{"formula": "magnesium metagermanate", "sg": "Cm", "xc": "PBEsol+D3(BJ)", "remark": "doubtful: the gap is so narrow that the bands may be crossed or inverted", "theoretical minimum direct energy gap [eV]": 0.253, "expt.": "MgGeO3 (Pbca): optical gap = 5.68 eV (polycrystal, 295 K, diffuse reflectance)"}
{"formula": "Ga2Al2PAs3", "sg": "P-4m2", "case": "-0.5% biaxial strain in the (001) plane", "xc": "GW (G₀W₀@PBE)", "theoretical minimum direct energy gap [eV]": 1.873}
{"formula": "PZT 50/50", "sg": "I4/m", "xc": "HSE06", "theoretical minimum direct energy gap [eV]": 3.600}
{"formula": "HP3-silicon disulfide", "case": "+0.75% biaxial strain in the (001) plane", "xc": "GW (G₀W₀@PBE)", "theoretical minimum direct energy gap [eV]": 4.172}
{"formula": "cesium platinum iodide", "sg": "Fm-3m", "case": "+2.4% biaxial strain in the (111) plane, other dimensions held", "xc": "HSE06@PBE", "theoretical minimum direct energy gap [eV]": 1.421, "expt.": "unstrained Cs2PtI6 (Fm-3m): optical gap = 1.3 eV (powder, UV-vis-NIR with integrating sphere)"}
{"formula": "GeSi3O8", "sg": "P3", "case": "-1.5% biaxial strain in the (0001) plane", "xc": "LDA", "theoretical minimum direct energy gap [eV]": 4.770}
{"formula": "Si5GeN8", "sg": "Pm", "case": "-1.2% uniaxial strain along [010]", "xc": "mBJ", "theoretical minimum direct energy gap [eV]": 5.568}
{"formula": "GaCdInO4 (gallium cadmium indium oxide)", "sg": "R3m", "case": "at 7.5 GPa", "xc": "r2SCAN", "theoretical minimum direct energy gap [eV]": 1.363}
{"formula": "antimony sulfoiodide", "sg": "P21/m", "xc": "PBE+D3(BJ)", "theoretical minimum direct energy gap [eV]": 1.516, "expt.": "SbSI (phase not stated): smallest direct gap = 2.03 eV (thermoabsorption)"}
{"formula": "Mg2SnBr6 (magnesium tin bromide)", "case": "2D slab", "xc": "HSE06", "theoretical minimum direct energy gap [eV]": 4.040}
{"formula": "TiSn3O8 (titanium tin oxide)", "sg": "Immm", "xc": "GLLB-SC", "theoretical minimum direct energy gap [eV]": 3.922}
{"formula": "alpha-molybdenum ditelluride", "case": "+4.5% biaxial strain in the (0001) plane", "xc": "HSE06@PBE", "theoretical minimum direct energy gap [eV]": 1.184, "expt.": "unstrained MoTe2 (P63/mmc): smallest direct gap = 1.06 eV (spectroscopic ellipsometry)"}
{"formula": "2H-gallium arsenide", "case": "-2.4% uniaxial strain along [1-100], other dimensions held", "xc": "HSE06@PBE", "theoretical minimum direct energy gap [eV]": 1.175, "expt.": "unstrained GaAs (zincblende, F-43m): band gap = 1.43 eV"}
{"formula": "Cs3KRb2Cl3Br3", "sg": "Cmm2", "case": "+2.4% biaxial strain in the (010) plane", "xc": "PBE+D3", "theoretical minimum direct energy gap [eV]": 4.143}
{"formula": "KTaS3", "sg": "R3m", "xc": "PBE0", "theoretical minimum direct energy gap [eV]": 3.177}
{"formula": "Ge3Si3N8", "sg": "R3", "xc": "r2SCAN", "theoretical minimum direct energy gap [eV]": 3.477}